{"compound": "PtHfS4", "space_group": "P2/m", "system": "free-standing 2D crystal, layer number N = 1", "method": "r2SCAN+rVV10", "remark": "doubtful: the cell's symmetry or starting geometry may have kept it from a lower structure", "EA [eV]": 5.25}
{"compound": "ordered Ta0.5Nb0.5C", "space_group": "P-6", "system": "N_{C} (next to 3 Nb and 2 Ta), 5.56% N-doped", "method": "revTPSS", "remark": "doubtful: the cells may differ in a second way, such as a distortion that only some of them made, so their differences needn't come from the stated change", "density of electronic states g(E) within roughly 0.4 eV on either side of the Fermi level [states/eV per atom]": 0.471}
{"compound": "ordered In0.5Ga0.5P0.5As0.5", "space_group": "Cm", "system": "Si_{P} (next to 3 Ga and 1 In), 1 out of 8", "method": "DFT-r2SCAN", "remark": "doubtful", "total magnetic moment per cell [μ_B]": 0.322, "maximum atom-resolved spin moment [μ_B]": 0.025}
{"compound": "Ca2BaAs2 (100)", "space_group": "Cmc2_1", "system": "4.6 Å thick layer", "method": "DFT-PBEsol", "ionization potential (IP) [eV]": 3.18}
{"compound": "Ga6N3P2As", "space_group": "P3m1", "system": "Mg_{Ga} (site 1 of 6), 16.7% Mg-doped", "method": "PBEsol+D3(BJ)", "density of electronic states g(E) within roughly 0.4 eV on either side of the Fermi level [states/eV per atom]": 0.154}
{"compound": "ordered Ga0.5Al0.5N (11-20)", "space_group": "P3m1", "system": "4.7 Å thick layer", "method": "vdW-DF", "EA [eV]": 3.79}
{"compound": "ilmenite TiNiO3", "system": "Cr_{Ni}, 1 out of 8", "method": "DFT-PBEsol", "remark": "not the ground state", "ΔE_sub [eV]": -2.28}
{"compound": "B2NAs", "space_group": "Pm", "system": "Va_{As}^{0} (site 1 of 3), 24-atom cell, chemical potentials of the pure elements", "method": "PET-OMat-S (machine-learned potential)", "energy of formation [eV]": 2.24}
{"compound": "Al3YN4", "space_group": "Cm", "method": "MACE-MPA-0 (machine-learned potential)", "ΔHf [eV/atom]": -1.30}
{"compound": "PdRuSi4", "space_group": "R-3m", "system": "Ga_{Si} (10-fold site), 1 out of 16", "method": "DFT-PBE", "a-axis length [angstrom]": 4.093, "c-axis length [angstrom]": 19.67, "mean distance between the dopant and its 10 nearest neighbours [angstrom]": 2.733, "atomic volume change ΔΩ/Ω0 [%]": 1.030}
{"compound": "Ag3Zn (0001)", "space_group": "P6_3/mmc", "system": "4.6 Å thick layer", "method": "MACE-MPA-0 (machine-learned potential)", "specific surface energy [J/m2]": 0.67}
{"compound": "SrPd2Ge2", "space_group": "I4/mmm", "system": "(100) surface, 8.7 Å film", "method": "DFT-PBE", "WF [eV]": 3.80}
{"compound": "SnInAg (11-20)", "space_group": "P3m1", "system": "8.5 Å thick layer", "method": "PBE+SOC", "WF [eV]": 4.08}
{"compound": "SmNaS2 (11-20)", "space_group": "R-3m", "system": "4.0 Å thick layer", "method": "DFT (LDA)", "specific surface energy [J/m2]": 0.85}
{"compound": "AlCo2", "space_group": "P-3m1", "method": "DFT-PBEsol", "a-axis length [angstrom]": 3.963, "c-axis length [angstrom]": 4.878}
{"compound": "Ta3Ge5Si", "space_group": "C2", "method": "DFT-PBEsol", "density of electronic states g(E) within roughly 0.4 eV on either side of the Fermi level [states/eV per atom]": 0.328}
{"compound": "Pt2AgCu3", "space_group": "Amm2", "system": "(010) surface, 5.5 Å film", "method": "DFT-PBEsol", "remark": "doubtful", "density of electronic states g(E) within roughly 0.2 eV on either side of the Fermi level [states/eV per atom]": 0.587}
{"compound": "Sc4AlN5", "space_group": "C2/m", "system": "neutral N vacancy (next to 1 Al and 5 Sc), 30-atom cell, from the pure elements", "method": "DFT-r2SCAN", "energy of formation [eV]": 3.95}
{"compound": "β-Ga2O3", "space_group": "C2/m", "method": "DFT-PBE", "a-axis length [angstrom]": 12.46, "unit-cell edge length b [angstrom]": 3.083, "c-axis length [angstrom]": 5.877, "expt.": "a = 12.214, b = 3.037, c = 5.798 Å (beta (monoclinic), on the paper's own axes)"}
{"compound": "orthorhombic MgSiN2", "space_group": "Pna21", "system": "neutral Mg vacancy, 32-atom cell, from the pure elements", "method": "LAK", "remark": "doubtful: it includes the strain energy of another functional's geometry", "energy of formation [eV]": 6.28}
{"compound": "MgSiO3 (11-20)", "space_group": "R3c", "system": "9.8 Å thick layer", "method": "DFT-PBE", "EA [eV]": 3.06}
{"compound": "3R-MoS2", "space_group": "R3m", "system": "sheet, 1 layer", "method": "DFT-r2SCAN", "EA [eV]": 4.21, "expt.": "MoS2 (P63/mmc): electron affinity = 4 eV"}
{"compound": "W2Mo2SeS3Te4", "system": "sheet", "method": "DFT-r2SCAN", "ΔHf [eV/atom]": -0.46}
{"compound": "Ruddlesden-Popper ZrBa2O4", "system": "Bi_{Zr}, 1 out of 5", "method": "vdW-DF-cx", "remark": "doubtful: it includes the strain energy of another functional's geometry", "ΔE_sub [eV]": 8.65}
{"compound": "Ti2CN", "space_group": "P-3m1", "system": "(10-10) surface, 10.4 Å film", "method": "DFT-r2SCAN", "remark": "doubtful: it includes the strain energy of another functional's geometry", "specific surface energy [J/m2]": 2.59}
{"compound": "AlGa2N3", "space_group": "P6_3mc", "system": "Va_{N}^{0} (next to 3 Al and 1 Ga), 36-atom supercell", "method": "DFT (LDA)", "remark": "doubtful", "total magnetic moment per cell [μ_B]": 0.001, "maximum atom-resolved spin moment [μ_B]": 0.000}
{"compound": "CuP2", "space_group": "P2_1/c", "system": "Cu_{i}^{0}, P-rich environment, 24 atoms per supercell", "method": "PBE+D3(BJ)", "remark": "doubtful: it includes the strain energy of another functional's geometry", "energy of formation [eV]": 1.66}
{"compound": "IrLaP", "space_group": "I4_1md", "system": "Se_{P}, 1 out of 10", "method": "MS2", "density of electronic states g(E) within roughly 0.4 eV on either side of the Fermi level [states/eV per atom]": 0.569}
{"compound": "wurtzite ZnTe (11-20)", "system": "12.8 Å thick layer", "method": "HSE06@PBE", "EA [eV]": 2.98, "expt.": "ZnTe (zincblende, F-43m): electron affinity = 3.53 eV (300 K)"}
{"compound": "ordered Cd0.5Zn0.5Te", "space_group": "P3m1", "system": "As_{Te} (next to 3 Cd and 1 Zn), 5.56% As-doped", "method": "DFT-PBE", "remark": "doubtful", "total magnetic moment per cell [μ_B]": 0.496, "maximum atom-resolved spin moment [μ_B]": 0.061}
{"compound": "delta-WN", "space_group": "P-6m2", "system": "(11-20) surface, 5.7 Å film", "method": "DFT-PBEsol", "specific surface energy [J/m2]": 2.05}
{"compound": "In2La6CO", "space_group": "P4/mmm", "method": "RPBE", "density of electronic states g(E) within roughly 0.4 eV on either side of the Fermi level [states/eV per atom]": 0.639}